Computed values

Q: What does HSE06 give for LiPOS [P3m1]?
A: The calculated VBM–CBM gap is 2.14 eV.

Task: estimate the PBE result for orthorhombic Pb2Se6SnTi [Pmm2, orthorhombic].
Answer: density of electronic states g(E) within roughly 0.2 eV on either side of the Fermi level 0.146 states/eV per atom

Q: What does PBE give for rhombohedral Be2Cd3S5 [R3m, rhombohedral]?
A: The conduction-band effective mass is 0.20 m_0.

Task: estimate the PBE result for beta-Si3N4 [P63/m] (+0.5% uniaxial strain along [0001]).
Answer: mean strain normal to the load axis -0.089 %

Q: What does PBEsol give for rhombohedral CoO [R3m, rhombohedral] (-1% biaxial strain in the (0001) plane)?
A: The lattice strain perpendicular to the (0001) planes is 1.063 %.

Q: What does PBE give for orthorhombic Cl2CsCu [Cmcm, orthorhombic]?
A: The atomic volume is 28.5 Å³/atom.

Q: What does PBEsol give for Ca6SnO8 [Fm-3m]?
A: The conduction-band effective mass is 0.41 m_0.

Q: What does PBE give for CdZn3S2Te2 [P-4m2] (+1.6% biaxial strain in the (001) plane)?
A: The conduction-band effective mass is 0.09 m_0.

Q: What does PBEsol give for rhombohedral Li8O6V [R-3, rhombohedral] (+2% biaxial strain in the (0001) plane)?
A: The highest spin moment of any atom is 0.831 μ_B.

Task: estimate the HSEsol result for trigonal MgSe3Te3Zn5 [P3m1, trigonal].
Answer: calculated VBM–CBM gap 1.60 eV

Q: What does WC give for NiZn4 [Im-3m] (remark: doubtful)?
A: The density of electronic states g(E) within roughly 0.2 eV on either side of the Fermi level is 0.264 states/eV per atom.

Q: What does r2SCAN give for trigonal Hf2N3Nb [P-3m1, trigonal]?
A: The density of electronic states g(E) within roughly 0.2 eV on either side of the Fermi level is 0.304 states/eV per atom.

Q: What does PET-OMat-S (machine-learned potential) give for Ta2HfSi6 [C222]?
A: The E_f is -0.45 eV/atom.

Q: What does GFN1-xTB (tight binding) give for TaSi3C2Ge2 [P3m1]?
A: The atomic volume is 14.6 Å³/atom.

Q: What does MACE-MPA-0 (machine-learned potential) give for tetragonal C2Co6LiTi [P4/mmm, tetragonal] (remark: without LO-TO splitting)?
A: The maximum zone-center phonon frequency (no LO-TO splitting) is 638 cm-1.

Q: What does PBE give for Sr3Ti2SnO9 [P4/mmm] (-2.4% uniaxial strain along [100])?
A: The conduction-band effective mass is 0.63 m_0.

Task: estimate the WC result for Al [Fm-3m].
Answer: density of electronic states g(E) within roughly 0.2 eV on either side of the Fermi level 0.396 states/eV per atom and avg. Fermi velocity vF 15.09 10⁵ m/s

Task: estimate the LAK result for orthorhombic CoFe2Ni4Pt [Pmmm, orthorhombic] (+2.25% shear strain between [100] and [010]).
Answer: magnetic moment per atom 1.42 μB/atom

Q: What does PET-MAD-S 1.6+D3(BJ) (machine-learned potential) give for Janus SnSSe [P3m1]?
A: The E_f is -0.51 eV/atom.

Task: estimate the LDA result for monoclinic SeSnTeZn [Pm, monoclinic].
Answer: compression modulus 21 GPa

Task: estimate the PBE result for rhombohedral HfLi8O6 [R-3, rhombohedral] (-1% biaxial strain in the (0001) plane) (remark: doubtful).
Answer: conduction-band effective mass 1.57 m_0

Q: What does PBE give for CaC2-type BaO2 (+3.6% shear strain between [001] and [100])?
A: The lowest zone-centre optic mode frequency (negative when imaginary) is 132.3 cm-1, the orientationally averaged electronic relative permittivity εr,∞ is 3.535 and the zero-frequency electronic refractive index (directional average) is 1.880.
In experiments on unstrained BaO2 (I4/mmm), the refractive index is 1.85 (at 589 nm, greatest principal value).

Task: estimate the PBE result for cubic Mn3Pt [Pm-3m, cubic] (remark: not the ground state).
Answer: density 12.37 g/cm³, mean nearest-neighbor separation 2.575 angstrom, a-axis length 3.642 angstrom and mean bond length between the Mn site and its 12 nearest neighbours 2.575 angstrom
Experiment gives it a = 3.833 Å (293 K, X-ray powder diffraction).

Task: estimate the MACE-MPA-0+D3(BJ) (machine-learned potential) result for rhombohedral AlH6La [R-3m, rhombohedral] (+0.5% biaxial strain in the (0001) plane).
Answer: lowest zone-centre optic mode frequency (negative when imaginary) -265.3 cm-1